According to G0W0 with spin-orbit coupling, LaAuO2 (R-3m) has a calculated band gap of 3.77 eV.

According to HSE06 hybrid DFT, Al7O3(PO4)5 (P1) has a calculated band gap of 7.16 eV.

At the r2SCAN meta-GGA level, SiSeS (I-42d) shows a calculated band gap of 2.93 eV.

At the HSE06 hybrid DFT level, WO3 (I23) shows a calculated band gap of 2.96 eV. As measured, WO3 (P21/c) has a band gap of 2.7 eV.

According to DD-r²SCANH with spin-orbit coupling, SrO2 (I4/mmm) has a calculated band gap of 6.43 eV.

At the r²SCAN+U level, CsCuO (Cmce) shows a calculated band gap of 2.13 eV.

At the r2SCAN meta-GGA level, NiTe (R-3m) shows a calculated band gap of 0.00 eV.

According to r²SCAN+rVV10, As2Te2Se (P21/c) has a calculated band gap of 1.08 eV. When As2Te2Se (amorphous) is measured, the optical gap is 1.2 eV (absorption gap extrapolated to 0 K).

At the DFT (PBEsol) level, Nd2TiO5 (P21/c) (remark: 4f levels left out) shows a calculated band gap of 3.80 eV.

At the HSE06 hybrid DFT level, MnSb2S4 (R-3m) shows a calculated band gap of 1.26 eV. In experiments on MnSb2S4 (phase not stated), the band gap is 1.0 eV (600 to 750 K, thermal gap, electrical conductivity).

According to r2SCAN meta-GGA, KAgTa2O6 (R32) has a calculated band gap of 2.57 eV.

At the G0W0 with spin-orbit coupling level, YBiO3 (R-3) shows a calculated band gap of 5.01 eV. In experiments on YBiO3 (defective fluorite-type cubic, Fm-3m), the smallest direct gap is 3.6 eV (film, spectroscopic ellipsometry and optical transmission).